DFT results

Crystal; Space group; Case; Method; Result; observed
VIr4B2P; I4/mcm; -; PBE; "unit-cell edge length a 6.174 Å; unit-cell edge length c 10.21 Å"; -
scandium orthotantalate; Cmc2_1; at 5 gigapascals; PBEsol; "unit-cell edge length a 3.712 Å; b-axis lattice constant 15.21 Å; unit-cell edge length c 5.132 Å; ρ 6.647 g cm⁻³; mean nearest-neighbor separation 1.941 Å; shortest O–neighbor distance in the first coordination shell 1.841 Å"; -
GaB5N5P; P3m1; (0001)-plane biaxial strain: -1.2%; PBE; "unit-cell edge length a 2.746 Å; unit-cell edge length c 14.02 Å; ρ 4.077 g cm⁻³; mean nearest-neighbor separation 1.619 Å; shortest P–neighbor distance in the first coordination shell 1.805 Å; maximum first-shell bond length around phosphorus 1.973 Å"; -
silicon(IV) oxide; Cc; -; r²SCAN; "unit-cell edge length a 5.077 Å; b-axis lattice constant 8.609 Å; unit-cell edge length c 8.270 Å; ρ 2.209 g cm⁻³; mean nearest-neighbor separation 1.608 Å; lattice parameter β (conventional cell) 92.04 degrees"; a = 18.54, b = 4.99, c = 23.83 Å (X-ray diffraction, on the paper's own axes), density 2.27 g/cm³ (low tridymite (monoclinic), 293 K)
Ba3SnTi2O9; P4/mmm; -; PBE; "unit-cell edge length a 4.092 Å; unit-cell edge length c 12.23 Å; ρ 6.250 g cm⁻³; mean nearest-neighbor separation 2.186 Å; shortest Sn–neighbor distance in the first coordination shell 2.046 Å; maximum first-shell bond length around tin 2.140 Å"; -
Ge3Ga2Te6; R3m; (0001)-plane biaxial strain: +2%; rev-vdW-DF2; "unit-cell edge length a 4.191 Å; unit-cell edge length c 60.26 Å; ρ 6.104 g cm⁻³; mean nearest-neighbor separation 2.843 Å; shortest Te–neighbor distance in the first coordination shell 2.821 Å; maximum first-shell bond length around tellurium 3.006 Å"; -
Li2SbOF5; P3_1; (0001)-plane biaxial strain: +1.6%; PBE; "unit-cell edge length a 5.173 Å; unit-cell edge length c 13.79 Å; ρ 3.845 g cm⁻³; mean nearest-neighbor separation 1.937 Å; shortest O–neighbor distance in the first coordination shell 1.856 Å; maximum first-shell bond length around oxygen 1.911 Å"; -
La2Co3; Cmce; -; PBE; "unit-cell edge length a 4.770 Å; b-axis lattice constant 10.31 Å; unit-cell edge length c 7.806 Å; ρ 7.866 g cm⁻³; mean nearest-neighbor separation 2.617 Å; shortest Co–neighbor distance in the first coordination shell 2.385 Å"; a = 4.853, b = 10.35, c = 7.801 Å (diffraction, on the paper's own axes)
PdPtTe2; Pmmm; uniaxial strain ∥ [001]: +1.5%; PBEsol; "unit-cell edge length a 3.940 Å; b-axis lattice constant 3.924 Å; ρ 8.699 g cm⁻³; mean nearest-neighbor separation 2.608 Å; shortest Pd–neighbor distance in the first coordination shell 2.617 Å; maximum first-shell bond length around palladium 2.617 Å"; -
Au4In7Bi; Amm2; +0.8% biaxial strain in the (100) plane; PBE; "unit-cell edge length a 4.712 Å; b-axis lattice constant 9.657 Å; unit-cell edge length c 13.52 Å; ρ 9.717 g cm⁻³; mean nearest-neighbor separation 2.889 Å; shortest In–neighbor distance in the first coordination shell 2.856 Å"; -
Ti2WMoAl12; P4/mmm; -; PBEsol; "unit-cell edge length a 3.790 Å; unit-cell edge length c 16.82 Å; ρ 4.807 g cm⁻³; mean nearest-neighbor separation 2.680 Å"; -
LaTaP2Cl2; R-3m; -; PBE; "unit-cell edge length a 4.731 Å; unit-cell edge length c 21.59 Å; ρ 5.389 g cm⁻³; mean nearest-neighbor separation 2.608 Å"; -